First-principles data

| formula | space group | system | theory | atomic volume [A^3/atom] | experiment |
|---|---|---|---|---|---|
| NaAu | #227 | - | MACE-MPA-0 (machine-learned potential) | 20.8 | - |
| hexagonal LiO | P63/mmc | at 4.5 GPa | BLYP+D3(BJ) | 7.4 | LiO (P63/mmc) at ambient pressure: volume 8.37 Å³/atom (diffraction) |
| w-BN | P63mc | - | PBEsol | 5.9 | BN (F-43m): volume 5.91 Å³/atom (diffraction) |
| Ta3HfC4 | #139 | - | rev-vdW-DF2 | 11.4 | - |
| Al3PN2 | #36 | - | PET-OMat-S (machine-learned potential) | 13.2 | - |
| TaWMoP3 | #174 | - | PBEsol | 14.6 | - |
| Hf2TaC2N | #164 | - | LDA | 11.2 | - |
| famatinite Cu3SbS4 | I-42m | - | r2SCAN | 19.4 | volume 19.49 Å³/atom (diffraction) |
| alpha-YC2 | - | - | LDA | 13.0 | volume 13.95 Å³/atom (diffraction) |
| CaCN2 | R-3m | - | r2SCAN | 14.5 | volume 14.54 Å³/atom (diffraction) |
| rock-salt LaSb | Fm-3m | - | MACE-MPA-0 (machine-learned potential) | 35.3 | volume 34.35 Å³/atom (diffraction) |
| hcp Mg | P63/mmc | at 8 GPa | PET-OMAD-S (machine-learned potential) | 19.1 | Mg (P63/mmc) at ambient pressure: volume 23.24 Å³/atom (diffraction) |
| cubic Li2S | - | 10 GPa | PBE | 13.0 | Li2S (Fm-3m) at ambient pressure: volume 15.62 Å³/atom (diffraction) |
| hcp Re | - | (0001) plane strained biaxially by -2.4% | r2SCAN | 14.2 | unstrained Re (P63/mmc): volume 14.71 Å³/atom (diffraction) |
| C | #227 | 9 GPa | LCBOP (force field) | 5.6 | C (Fd-3m) at ambient pressure: volume 5.67 Å³/atom (313 K, diffraction) |
| L12 ScPd3 | - | - | LDA+SOC | 14.9 | volume 15.50 Å³/atom (diffraction) |
| B6P | #166 | - | WC | 8.7 | - |
| Si | - | - | r2SCAN | 20.1 | volume 20.02 Å³/atom (300 K, diffraction) |
| 3C-SiC | F-43m | at 20 GPa | PET-MAD-S 1.6+D3(BJ) (machine-learned potential) | 9.4 | SiC (F-43m) at ambient pressure: volume 10.35 Å³/atom (diffraction) |
| C15 TaV2 | - | (001) plane strained biaxially by +1% | LDA | 14.3 | unstrained TaV2 (Fd-3m): volume 15.29 Å³/atom (diffraction) |
| ordered Rb0.5K0.5Br | #123 | - | PET-OMAD-S (machine-learned potential) | 37.8 | - |
| α-Ti | #194 | - | r2SCAN | 17.3 | volume 17.66 Å³/atom (diffraction) |
| HfZrTi2N4 | #65 | - | PET-OMat-S (machine-learned potential) | 10.9 | - |
| alpha-WB | - | - | PBEsol | 10.3 | volume 10.27 Å³/atom (diffraction) |
| GeSiC2 | P-4m2 | +1% biaxial strain in the (100) plane | PBE | 11.6 | - |
| beta-PbO2 | - | - | PBEsol | 14.2 | volume 13.88 Å³/atom (diffraction) |
| rock-salt LaSe | - | - | PBEsol | 27.3 | volume 27.65 Å³/atom (diffraction) |
| SrAlGeH | #156 | - | PET-OMAD-S (machine-learned potential) | 18.7 | - |
| Li2AgIn | F-43m | - | PBEsol | 16.8 | volume 17.74 Å³/atom (diffraction) |
| Ru3Ir | #187 | - | PBE | 14.0 | - |
| MoW2 | #164 | - | PET-OMat-S (machine-learned potential) | 16.0 | - |
| ZnGeN2 | #166 | - | PBEsol | 9.5 | ZnGeN2 (Pna21): volume 11.40 Å³/atom (diffraction) |